First-principles data

## BaSrCaMgSi2O8 [P3m1]
RPBE results
remark: doubtful: it includes the strain energy of another functional's geometry
formation energy: -2.73 eV atom⁻¹

## TaNb3N4 [R-3m], pressure: 2.5 GPa
r2SCAN results
volume: 10.6 Å³ per atom

## ZrW3Si4 [Pmm2]
PET-OMat-S (machine-learned potential) results
remark: doubtful: it relaxed to a cell whose proportions differ from the given one's by over 8%
formation energy: -0.13 eV atom⁻¹

## NbZrN2 [P4/mmm]
PBEsol results
computed Eg: 0.00 eV

## K2AgSbS4 [Fddd]
r2SCAN results
volumetric mass density: 3.123 g cm⁻³
mean NN distance: 2.626 Å
lattice constant a: 6.390 Å
lattice parameter b: 13.45 Å
length of lattice vector c: 21.58 Å
average distance from the Sb site to its 4 nearest neighbors: 2.349 Å

## Ti3NbN4 [Pm-3m]
PBE results
volume: 9.9 Å³ per atom

## ErS [P63/mmc]
PBE results
magnetic moment: 1.18 μB per atom

## In4Se3S [P3m1]
MACE-MPA-0+D3(BJ) (machine-learned potential) results
volume: 29.5 Å³ per atom

## Cd3Se2S [Imm2]
PBE results
volume: 28.5 Å³ per atom

## BaHfAu4Al4 [P4mm]
PET-OMat-S (machine-learned potential) results
remark: without LO-TO splitting
highest optical phonon frequency at Γ: 389 cm⁻¹

## Pd
PBE results
K0: 172 GPa
lab value: bulk modulus 187 GPa (fcc, 298 K, annealed)

## ZnTe [P6222]
Stillinger-Weber (force field) results
remark: doubtful: it relaxed to a cell whose proportions differ from the given one's by over 8%
volume: 26.8 Å³ per atom
lab value: ZnTe (F-43m): volume 28.08 Å³/atom (diffraction)

## RuCoNi2 [Cc]
SevenNet-l3i5 (machine-learned potential) results
volume: 11.5 Å³ per atom

## BaNi2As2 [C2/m], (001) plane strained biaxially by +2.4%
PBEsol results
lattice constant a: 12.39 Å
lattice parameter b: 4.211 Å
length of lattice vector c: 4.098 Å
volumetric mass density: 6.714 g cm⁻³
mean NN distance: 2.538 Å
longest center-to-vertex distance in the Ba coordination polyhedron: 4.211 Å

## Hf3ZrO8 [P1], (001) plane strained biaxially by +1%
MACE-MPA-0 (machine-learned potential) results
strain energy Es: 3.163 meV atom⁻¹
mean in-plane stress σ∥ (positive = tensile): 4.430 GPa

## Cs2PbSnI6 [Pmc21], (001) plane strained biaxially by +1.5%
LDA results
strain energy Es: 1.279 meV atom⁻¹
mean in-plane stress σ∥ (positive = tensile): 0.338 GPa

## Mg4AlNbO8 [I-4], shear strain of +3.38% between the [001] and [100] directions
HSE06@PBE results
computed lowest direct bandgap: 5.149 eV

## Hf2ZrVO8 [Cmmm]
HSEsol results
magnetic moment: 0.08 μB per atom

## Pb2ZrSnO6 [Amm2]
MACE-MPA-0 (machine-learned potential) results
volume: 14.8 Å³ per atom

## Y4PTe3 [Pm-3m]
PBEsol results
remark: doubtful
density of states N(E) averaged over approximately EF ± 0.2 eV: 0.428 states/eV per atom

## In6Ga6TeS2Se9 [P31m], (0001) plane strained biaxially by +1.2%
PBE+D3(BJ) results
computed Eg: 0.33 eV

## W4NbC5 [I4/mmm]
r2SCAN results
density of states N(E) averaged over approximately EF ± 0.2 eV: 0.452 states/eV per atom

## La2CoAlO6 [P4/mmm]
rev-vdW-DF2 results
volumetric mass density: 7.000 g cm⁻³
mean NN distance: 2.049 Å
lattice constant a: 3.792 Å
length of lattice vector c: 7.584 Å
average distance from the La site to its 4 nearest neighbors: 2.661 Å

## Sr3FeMoO7 [I4mm]
PBE results
remark: doubtful
volumetric mass density: 5.411 g cm⁻³
mean NN distance: 2.111 Å
lattice constant a: 3.919 Å
length of lattice vector c: 21.05 Å
average distance from the Mo site to its 6 nearest neighbors: 1.963 Å